Computed values

r²SCAN predicts that LaNiIn (#189) has a density of 7.74 g/cm³, a cohesive energy of 4.16 eV/atom and a states at Fermi level of 0.94 per eV per atom. HSEsol predicts that TlAu3S2 (P-3m1) has a volume of 25.2 Å³ per atom. r²SCAN predicts that Ti4GaCN2 (P63/mmc) has a net moment of 0.00 μB per atom. r2SCAN+U+rVV10 gives Ni2MnCl6 (#58) a density of 3.57 g/cm³ and an energy above competing phases of 48 meV/atom. the Wannier-Mott model (on r2SCAN's masses and permittivity) gives B14Se5 (#8) a binding energy of the exciton by the Wannier-Mott model of 0.168 eV and a radius of the exciton by the Wannier-Mott model of 6.8 Å. r2SCAN+U gives NiMnF4 (#109) a largest atomic moment of 4.22 μB, a magnetisation of 0.00 T and a lead of parallel spins over the best other order of -25 meV per magnetic atom. r2SCAN+rVV10 predicts that CaCu2S2 (#164) has a computed band gap of 1.64 eV. HSEsol gives Tl3InCl6 (#149) a computed band gap of 3.07 eV. r²SCAN predicts that KCuAsO4 (I-4) has a net moment of 0.14 μB per atom. r²SCAN gives cubic HgTe (#216) a volume of 35.5 Å³ per atom. As measured, it has a volume of 33.85 Å³/atom (diffraction). r2SCAN+rVV10 gives LiPdRuF6 (#149) a volume of 11.8 Å³ per atom. r²SCAN predicts that ZnMnSe2 (#156) has a volume of 23.9 Å³ per atom.